{"compound": "C4HN5", "space_group": "P2_1/c, No. 14", "method": "PET-OMAD-S+D3(BJ) (machine-learned potential)", "volume [Å³/atom]": 12.0, "experimental value": "volume = 12.72 Å³/atom (200 K, diffraction)"}
{"compound": "PdO2F2", "space_group": "P-1, No. 2", "system": "(100) biaxial strain, ε = +1.6%", "method": "r2SCAN+D3(BJ)", "energy relative to the unstrained cell [meV/atom]": 1.672, "mean in-plane stress, positive in tension [GPa]": 1.634}
{"compound": "MgBeZn4S6 (magnesium beryllium zinc sulfide)", "space_group": "Cm, No. 8", "system": "+1% [100] uniaxial strain", "method": "GW (G₀W₀@HSE06)", "computed band gap [eV]": 4.47}
{"compound": "HfSnO4 (hafnium tin oxide)", "space_group": "P4/nmm, No. 129", "method": "PBEsol", "mean electron effective mass [m_e]": 0.23}
{"compound": "MnFe3Si4 (manganese iron silicide)", "space_group": "R3, No. 146", "method": "r²SCAN", "density of states within about 0.2 eV of the Fermi level [states/eV per atom]": 0.561, "spin polarisation near the Fermi level [%]": -76.66, "largest spin moment on one atom [μB]": 1.984}
{"compound": "Au-Ag-In compound Au9AgIn2", "space_group": "P4/mmm, No. 123", "method": "PBEsol", "density of states within about 0.4 eV of the Fermi level [states/eV per atom]": 0.322}
{"compound": "TiMo2Si2C5", "space_group": "P3m1, No. 156", "method": "LDA", "density of states within about 0.2 eV of the Fermi level [states/eV per atom]": 0.577}
{"compound": "Co2Ga2Se5", "space_group": "P-3m1", "system": "at 1.5 GPa", "method": "HSE06", "remark": "doubtful", "density of states within about 0.2 eV of the Fermi level [states/eV per atom]": 0.151}
{"compound": "ordered CsCuCdSe1.5S0.5", "space_group": "Cm, No. 8", "system": "+2.25% [100] uniaxial strain", "method": "r²SCAN", "energy relative to the unstrained cell [meV/atom]": 1.039, "uniaxial stress, positive in tension [GPa]": 0.502}
{"compound": "C12H12N2Te2", "space_group": "P-1, No. 2", "system": "+3% [001] uniaxial strain", "method": "rVV10", "mean electron effective mass [m_e]": 0.86}
{"compound": "Y2Hf3TiRh6", "space_group": "I4mm", "method": "AM05", "remark": "doubtful: it includes the strain energy of another functional's geometry", "formation energy [eV/atom]": -0.79}
{"compound": "SeO2", "space_group": "I4_1/amd, No. 141", "method": "PBEsol+D3(BJ)", "remark": "doubtful: it includes the strain energy of another functional's geometry", "energy relative to the P1 structure [meV/atom]": 307.7}
{"compound": "Y4ZrN5 (yttrium zirconium nitride)", "space_group": "I4/m, No. 87", "method": "PBEsol", "formation energy [eV/atom]": -1.93}
{"compound": "PbZrS3", "space_group": "Pm-3m", "method": "HSE06+BSE", "median energy of the optical transitions [eV]": 3.073}
{"compound": "IrCu3Al4", "space_group": "P4/mmm", "method": "r²SCAN", "density of states within about 0.2 eV of the Fermi level [states/eV per atom]": 0.315}
{"compound": "ordered Mg0.5Hg0.25Cd0.25Se", "space_group": "P3m1, No. 156", "method": "r²SCAN", "volume [Å³/atom]": 27.7}
{"compound": "Ti-Pd compound TiPd2", "space_group": "I4/mmm, No. 139", "system": "at a pressure of 15 GPa", "method": "AM05", "density of states within about 0.2 eV of the Fermi level [states/eV per atom]": 0.634, "mean Fermi velocity [10⁵ m/s]": 3.549}
{"compound": "n-decane (C10H22)", "method": "HSE06+D3(BJ)", "computed band gap [eV]": 8.06}
{"compound": "Hf4Se7Te", "space_group": "P3m1", "system": "-3% biaxial strain in the (0001) plane", "method": "rVV10", "density of states within about 0.4 eV of the Fermi level [states/eV per atom]": 0.187, "energy relative to the unstrained cell [meV/atom]": 18.10, "mean in-plane stress, positive in tension [GPa]": -3.767}
{"compound": "VTaSSe3", "space_group": "P3m1, No. 156", "method": "r2SCAN+rVV10", "net magnetic moment [μB/atom]": 0.20}
{"compound": "Ni-Sn compound Ni5Sn", "space_group": "R32, No. 155", "system": "non-spin-polarized", "method": "PBEsol", "volume [Å³/atom]": 11.8}
{"compound": "Hf2OCl5", "space_group": "I4/mmm, No. 139", "system": "(001) biaxial strain, ε = -1%", "method": "PBEsol", "density of states within about 0.2 eV of the Fermi level [states/eV per atom]": 0.298, "energy relative to the unstrained cell [meV/atom]": 2.945, "mean in-plane stress, positive in tension [GPa]": -1.690}
{"compound": "ZrTa3Ge2 (zirconium tantalum germanide)", "space_group": "Fmm2, No. 42", "method": "PET-OMAD-S (machine-learned potential)", "lowest optical phonon at the zone centre (negative if imaginary) [cm⁻¹]": 90.76}
{"compound": "C2Cl4N3P", "space_group": "Cmcm, No. 63", "system": "(010) biaxial strain, ε = +1.5%", "method": "HISS", "computed smallest direct gap [eV]": 5.500}
{"compound": "AlSiO3", "space_group": "P-31m, No. 162", "system": "uniaxial [1-100] strain of +2%, laterally clamped", "method": "HSE06", "remark": "doubtful", "mean electron effective mass [m_e]": 1.06}
{"compound": "Nb2Pd7", "space_group": "C2/m", "method": "PET-OMat-S (machine-learned potential)", "shear modulus (Hill average) [GPa]": 58.60, "Young's modulus (Hill average) [GPa]": 158.3, "Poisson's ratio (Hill average)": 0.350, "longitudinal speed of sound in a polycrystal [km/s]": 4.884, "transverse speed of sound in a polycrystal [km/s]": 2.343, "elastic Debye temperature [K]": 310.7}
{"compound": "ordered Cd0.5Zn0.5Te", "space_group": "Pna2_1, No. 33", "system": "uniaxial [001] strain of -3.6%, laterally clamped", "method": "bond-order (force field)", "energy relative to the unstrained cell [meV/atom]": 10.84, "uniaxial stress, positive in tension [GPa]": -3.247}
{"compound": "Pt-Ag compound Pt3Ag5", "space_group": "Cmmm, No. 65", "method": "PBEsol", "formation energy [eV/atom]": 0.04}
{"compound": "Y-Ru-Ni compound Y4RuNi3", "space_group": "I4/mmm, No. 139", "system": "ordering with I4/mmm symmetry, 42% of pairs unlike", "method": "PBEsol", "computed band gap [eV]": 0.00}
{"compound": "Cu5Ir", "space_group": "P4/mmm", "method": "MACE-MPA-0 (machine-learned potential)", "shear modulus (Hill average) [GPa]": 50.01, "Young's modulus (Hill average) [GPa]": 135.2, "elastic constant C11 [GPa]": 236.6, "elastic constant C12 [GPa]": 102.0, "elastic constant C13 [GPa]": 136.4, "elastic constant C33 [GPa]": 160.0}
{"compound": "Al2AgCuS3Te", "space_group": "Cm, No. 8", "method": "r²SCAN", "computed smallest direct gap [eV]": 1.431}
{"compound": "CdAg5Zn2", "space_group": "I4/mmm", "method": "LDA", "remark": "doubtful: the k-mesh, or the interpolation on it, may be too coarse", "density of states within about 0.2 eV of the Fermi level [states/eV per atom]": 0.295}